Au3 Cs3 P2 in R3̄m, No. 166
functional: full matrix elements in PBEsol, on HSE06's bands
μh from full matrix elements: 8 cm²/Vs

Mo9 Se11 in P6₃/m, No. 176, (202̄1) surface
functional: r2SCAN meta-GGA
workfunction: 5.48 eV

Pt3 Si2 in Cmcm, No. 63
functional: r2SCAN meta-GGA
magnetic moment per atom: 0.00 μ_B/atom

B1 Ni1 Rh1 in C2/m, No. 12
functional: r2SCAN meta-GGA
formation energy from the elements: -0.27 eV per atom

Fe2 Si1 Ti1 in Fm3̄m, No. 225
functional: r2SCAN, at 300 K with vibrations
vibrationally corrected r²SCAN volume at 300 K: 11.33 Å3/atom

monoclinic Gd₂MoO₆
functional: r2SCAN+U
min ω_opt(Γ): 74 1/cm

Ag3 Hg2 In3 Te8 in P4̄, No. 81
functional: r2SCANh
magnetic moment per atom: 0.00 μ_B/atom

O4 Si1 V2 in Fd3̄m, No. 227
functional: r2SCAN+U
remark: without scattering by spins
r2SCAN+U phonon thermal conductivity in the a direction at 300 K from Boltzmann transport theory: 39.59 W/(m·K)
b-axis κL at 300 K from the phonon BTE with r2SCAN+U: 39.59 W/(m·K)
lattice thermal conductivity along the c axis at 300 K (BTE, r2SCAN+U): 39.59 W/(m·K)
largest principal value of the r2SCAN+U BTE lattice thermal conductivity tensor at 300 K: 39.59 W/(m·K)
κl,avg (300 K, isotopically pure, BTE, r²SCAN+U): 39.70 W/(m·K)

Ag2 Ca3 In9 in Immm, No. 71
functional: r2SCAN meta-GGA
shear modulus G: 24 GPa
Young's modulus E: 63 GPa

Bi1 Ca2 O6 Sc1 in P2₁/c, No. 14, temperature: 300
functional: HSE06 hybrid DFT
largest principal value of the lattice thermal conductivity tensor at 300 K (HSE06, phonon BTE): 4.55 W/(m·K)
average isotopically pure lattice thermal conductivity at 300 K (BTE, HSE06): 4.14 W/(m·K)
4-phonon scattering normalised by total scattering for heat-transporting modes at 300 K (phonon Boltzmann equation, HSE06 hybrid DFT): 11.4 %
MFP below which phonons contribute 50% of κ_lat at 300 K (HSE06, BTE): 40.2 nm
a-axis lattice thermal conductivity at 300 K (BTE, HSE06): 3.99 W/(m·K)
phononic thermal conductivity κph parallel to the crystallographic b axis at 300 K from the BTE at the HSE06 level: 3.87 W/(m·K)

Ge1 S1 Se1 in I2₁2₁2₁, No. 24
functional: HSE06 hybrid DFT
calculated band gap Eg: 2.89 eV

Ba1 Na2 O6 Si2 in P2₁, No. 4
functional: HSE06 hybrid DFT
calculated minimum direct band gap: 6.07 eV

CoPdSb2 in P-3m1
functional: r2SCAN+rVV10
cell volume per atom: 18.3 Å3/atom

Cd2 Mg1 Se3 in Cmc2₁, No. 36
functional: HSE06 hybrid DFT
calculated minimum direct band gap: 2.28 eV

Nd4 O9 Sr3 in Cc, No. 9
functional: G0W0 from r2SCAN
remark: 4f levels left out
calculated minimum direct G0W0 band gap without excitonic effects: 6.10 eV

N5 Ti4 in I4/m, No. 87
functional: r2SCAN meta-GGA
ρ(300 K) for 8 nm × 8 nm wire (r2SCAN, SOC-corrected where applicable): 79.7 μΩ-cm
Drude relaxation time at 300 K (r2SCAN, with any spin-orbit correction): 5.1 fs
ρph(77 K) from Ziman's formula (r2SCAN, with any SOC correction): 10.18 μΩ-cm
plasma frequency ωp (r²SCAN, with any spin-orbit correction): 3.56 eV
temperature coefficient of resistivity (TCR) due to electron-phonon scattering at 300 K: 0.408 % per K
ratio of worst-direction to best-direction resistivity in r2SCAN, after any SOC correction: 1.33

Ba2 Co1 F14 Mg1 V2 in C2/c, No. 15
functional: r2SCAN+U
bulk elastic modulus: 68 GPa

Ag1 Al3 As2 Se2 in P4̄m2, No. 115
functional: PBEsol, with HSE06's band energies
hole momentum relaxation time: 34 fs
μh along c (tetragonal, trigonal or hexagonal): 50 cm²/Vs
hole mobility μh along the most favorable axis, calculated with full matrix elements: 63 cm²/Vs
thermopower magnitude at a hole density of 10¹⁸ cm⁻³ from the same model: 460 μV K⁻¹
m*_DOS,h (HSE06 bands): 0.84 m0
electron mobility perpendicular to the c axis in a tetragonal, trigonal or hexagonal crystal: 940 cm²/Vs

I4 Mg5 Sb1 in I4/m, No. 87
functional: r2SCAN+rVV10
shear modulus G: 7 GPa
Young's modulus E: 20 GPa

cadmium telluromolybdate in P4̄2₁m, No. 113
functional: r2SCAN meta-GGA
clamped-ion dielectric permittivity ε(∞): 4.46

θ-alumina
functional: r2SCAN meta-GGA
r2SCAN Boltzmann-transport lattice thermal conductivity κl along the best-conducting direction at 600 K: 22.53 W/(m·K)

Mg1 N5 Zr4 in I4/m, No. 87, (001) surface
functional: r2SCAN meta-GGA
workfunction: 2.02 eV

Ca2 Cu15 Li2 in R3̄m, No. 166
functional: r2SCAN meta-GGA
width of the photon-energy interval showing hyperbolic behaviour: 0.00 eV
chroma √(a*² + b*²): 7
CIE 1976 lightness (L*): 83.4
a* value: 5
CIE b*: 5
lowest of the three principal plasma energies: 5.10 eV

Mg2CdZnS4 in I-42m
functional: DD-r2SCANH with spin-orbit coupling
calculated band gap Eg: 4.24 eV

Hf1 Mo1 Sb4 in Cm, No. 8, (201̄) surface
functional: DFT-LDA
surface formation energy: 0.81 J/m^2

zinc blende gallium phosphide in F4̄3m, No. 216
functional: HSE06 hybrid DFT
calculated minimum direct band gap: 2.79 eV
observed: smallest direct gap 2.74 eV

Ga1 Na1 Te2 in I4/mcm, No. 140
functional: r2SCANh
calculated minimum direct band gap: 1.21 eV
calculated band gap in the presence of spin-orbit coupling: 0.96 eV
crystal density: 4.97 g/cm3
energy above the convex hull of competing phases: 8 meV/atom

Al2 Ge2 O7 in C2/c, No. 15
functional: r2SCAN meta-GGA
static εr: 7.4

Ca3Ti2O7 in I4/mmm
functional: DD-RSH-CAM
calculated band gap Eg: 4.56 eV
observed: Ca3Ti2O7 (Cmc21): band gap 3.94 eV (single crystal, 300 K, optical absorption)

Ag1 Al1 Be2 Te4 in I4̄2m, No. 121
functional: phonons at Γ and the response to a field (r2SCAN+rVV10)
relative permittivity εr (static, AMSET input): 9.2
effective POP energy: 45 meV

ScInTe3 in R3m, temperature: 600, bands: hse06, carriers: electrons, doping: 19
functional: strained cells' stresses (r2SCAN+rVV10)
longitudinal (P-wave) modulus fed into AMSET: 53 GPa

Ca1 Ni3 in R3̄m, No. 166
functional: revTPSS
remark: the magnetic order is undecided
largest site-resolved magnetic moment: 0.41 μB
magnetisation μ0M: 0.19 T
absolute spin polarisation at the Fermi level: 44 %
magnetic energy difference ΔE = E_other − EFM (lowest-energy other order): 1 meV per magnetic atom